Computed values

KTaN2 (Fd-3m, No. 227) was studied in HSE06 hybrid DFT, where its calculated band gap equals 2.36 eV. As measured, KTaN2 (Pbca) has a band gap of 2.5 eV (powder, diffuse reflectance).

Within PBEsol+SOC, Co3Pt2Ni (P3m1) is found to have a net magnetic moment μ of 1.08 μB per atom.